| formula | symmetry | system | functional | remark | result | experimental value |
|---|---|---|---|---|---|---|
| hcp Cu | - | - | WC | - | cell volume per atom 11.5 Å³/atom | Cu (Fm-3m): volume 11.81 Å³/atom (diffraction) |
| Ga3Pt4Y2Zn | P-4m2, tetragonal | - | mBEEF | - | density of states within about 0.2 eV of the Fermi energy 0.406 states/eV per atom | - |
| LiNbO3-type GeO3Zn | R3c, rhombohedral | ε_biax = -2.4% in the (11-20) plane, all other strains zero | rigid-ion Morse (force field) | - | strain energy per atom 20.39 meV atom⁻¹; average in-plane stress (tensile positive) -15.31 GPa | - |
| C12H8N2O4 | P-1, triclinic | P = 4 GPa | HSEsol | - | calculated Eg^dir 3.380 eV | - |
| AlIn8 | I4/mmm, tetragonal | - | HSE06 | - | formation enthalpy 0.06 eV per atom | - |
| Ag2BaO3SeSi | Cmm2, orthorhombic | -1% isotropic strain within the (100) plane | HSE06 | - | calculated Eg^dir 1.747 eV; orientationally averaged effective hole mass (harmonic average) 1.184 m0; strain energy per atom 0.841 meV atom⁻¹; average in-plane stress (tensile positive) -0.752 GPa | - |
| X2-Sc2SiO5 | C2/c | -0.75% biaxial strain in the (001) plane | r2SCAN | - | lattice constant a 13.60 Å; cell parameter along the b axis 6.390 Å; unit-cell edge length c 10.04 Å; mass per unit volume 3.509 g/cc; ⟨dNN⟩ 1.770 Å; minimum first-shell distance around O 1.618 Å | unstrained Sc2SiO5 (C2/c): density 3.49 g/cm³ |
| Sb3Se4 | R-3m | - | PET-OMAD-S (machine-learned potential) | doubtful: it includes the strain energy of another functional's geometry | formation enthalpy -0.18 eV per atom | - |
| bronze-phase O2Ti | - | sheared by +2.25% between the [001] and [010] axes | GFN1-xTB (tight binding) | doubtful | average electron effective mass 2.44 m0 | unstrained O2Ti (anatase, I41/amd): electron mass 1 m_e (single crystal) |
| α-B2Mo | P6/mmm, hexagonal | - | r2SCAN+rVV10 | - | density of states within about 0.2 eV of the Fermi energy 0.475 states/eV per atom; average Fermi velocity 6.664 10⁵ m/s; shear modulus (VRH average) 168.3 GPa; VRH-averaged elastic modulus E 428.9 GPa; elastic constant C11 622.0 GPa; elastic constant C12 133.9 GPa | B2Mo (phase not stated): Young's modulus 569 GPa |
| AgIr2Zn5 | I4/mmm, tetragonal | fixed Ir2CuZn5 cell | r2SCAN | - | density of states within about 0.2 eV of the Fermi energy 0.314 states/eV per atom | - |
| Al2GaGeRhSc3Sn | Pm, monoclinic | - | r2SCAN | - | density of states within about 0.4 eV of the Fermi energy 0.337 states/eV per atom | - |